Simulation summary

At the PET-OMat-S (machine-learned potential) level, Pb4SnS3Se2 (I4mm) shows a volume per atom of 27.9 Å³ per atom.

According to GGA-PBEsol, YAlInN₃ (#156) has a volume per atom of 11.7 Å³ per atom.

At the GGA-PBE level, CoAuGe₂ (#31) (uniaxial strain ε = -4.5% along [100]) shows a volume per atom of 16.0 Å³ per atom.

At the r²SCAN level, Zr₃MoN₄ (#65) shows a volume per atom of 11.6 Å³ per atom.

At the PET-OMat-S (machine-learned potential) level, CoNi3Ge2Si2 (Pm) shows a volume per atom of 12.8 Å³ per atom.

According to GGA-PBE, ordered Zr₀.₅Hf₀.₅O₂ (#123) (under 5 GPa pressure) has a volume per atom of 10.7 Å³ per atom.

At the r²SCAN level, SnSi2O6 (C2) (at 1.5 GPa) shows a volume per atom of 13.5 Å³ per atom.

At the GFN1-xTB (tight binding) level, Bi₂Te₃ (#62) shows a volume per atom of 29.1 Å³ per atom. Experimentally, Bi2Te3 (R-3m) has a volume of 33.87 Å³/atom (diffraction).

At the PBE+D3 level, LiZnN (#216) shows a volume per atom of 9.6 Å³ per atom. Measurements on LiZnN (F-43m) find a volume of 9.67 Å³/atom (diffraction).

At the GGA-PBEsol level, B2 LiHg (uniaxial strain ε = -1.5% along [110]) shows a volume per atom of 17.5 Å³ per atom. In experiments on unstrained LiHg (Pm-3m), the volume is 17.76 Å³/atom (diffraction).

According to GFN1-xTB (tight binding), Sn2Ge3 (R-3m) (-1.6% biaxial strain in the (0001) plane) has a volume per atom of 27.1 Å³ per atom.

According to PBE+U, Eu6Ir6P17 (I-43m) has a volume per atom of 20.2 Å³ per atom.

According to GGA-PBEsol, ordered Ga₀.₅In₀.₅N (#156) has a volume per atom of 13.4 Å³ per atom.

At the PET-OMat-S (machine-learned potential) level, AuAg₄In₃ (#187) shows a volume per atom of 21.1 Å³ per atom.

At the DFT-LDA level, hexagonal delafossite CuScO₂ shows a volume per atom of 12.1 Å³ per atom. As measured, CuScO2 (P63/mmc) has a volume of 12.74 Å³/atom (290 K, diffraction).

At the GGA-PBEsol level, ordered SnHf₀.₅Ti₀.₅O₃ (#107) shows a volume per atom of 13.2 Å³ per atom.

At the GGA-PBEsol level, CaMg₄Nd (#216) (remark: not the ground state) shows a volume per atom of 27.4 Å³ per atom.

At the MS2 level, NbSF₂ (#123) shows a volume per atom of 19.4 Å³ per atom.

At the DFT-LDA level, GaSBr (#59) shows a volume per atom of 21.9 Å³ per atom.

According to GGA-PBEsol, ordered In₀.₄Al₀.₆Sb (#160) has a volume per atom of 31.4 Å³ per atom.

At the GGA-PBEsol level, rock-salt YAs (Fm-3m) (at 1.5 GPa) shows a volume per atom of 23.4 Å³ per atom. Measurements on YAs (Fm-3m) at ambient pressure find a volume of 24.21 Å³/atom (diffraction).

According to vdW-DF-C09, HfS₂ (#205) has a volume per atom of 20.1 Å³ per atom.

At the GGA-PBE level, NiPd (P-3m1) shows a volume per atom of 13.4 Å³ per atom.

At the GFN1-xTB (tight binding) level, Mo₃ReS₈ (#44) (remark: doubtful: it relaxed to a cell whose proportions differ from the given one's by over 8%) shows a volume per atom of 17.7 Å³ per atom.

According to GGA-PBEsol, YF3 (Fm-3m) has a volume per atom of 10.4 Å³ per atom. In the lab, YF3 (Pnma) shows a volume of 11.95 Å³/atom (diffraction).

At the GGA-PBEsol level, CrTi₃ZrN₅ (#107) shows a volume per atom of 9.8 Å³ per atom.

According to GGA-PBE, monoclinic NiP₂ has a volume per atom of 14.9 Å³ per atom. Measurements on NiP2 (C2/c) find a volume of 14.59 Å³/atom (diffraction).

At the GGA-PBEsol level, B-Ta2O5 (C2/c) (+2.25% biaxial strain in the (010) plane) shows a volume per atom of 12.3 Å³ per atom. In the lab, unstrained Ta2O5 (Pmmm) shows a volume of 12.73 Å³/atom (diffraction).

At the PET-OMAD-S (machine-learned potential) level, Al8P3As5 (R3m) (+2% biaxial strain in the (0001) plane) shows a volume per atom of 22.6 Å³ per atom.

At the rigid-ion Morse (force field) level, ordered Mg₀.₂Zn₀.₈O (#44) (uniaxial strain ε = +2.4% along [010]) shows a volume per atom of 11.8 Å³ per atom.

According to revPBE+D3, argutite (GeO₂) (under biaxial strain of -1% in the (001) plane) has a volume per atom of 9.8 Å³ per atom. When unstrained GeO2 (P42/mnm) is measured, the volume is 9.23 Å³/atom (diffraction).

At the GGA-PBEsol level, SiC (#40) shows a volume per atom of 11.1 Å³ per atom. Measurements on SiC (R3m) find a volume of 10.36 Å³/atom (diffraction).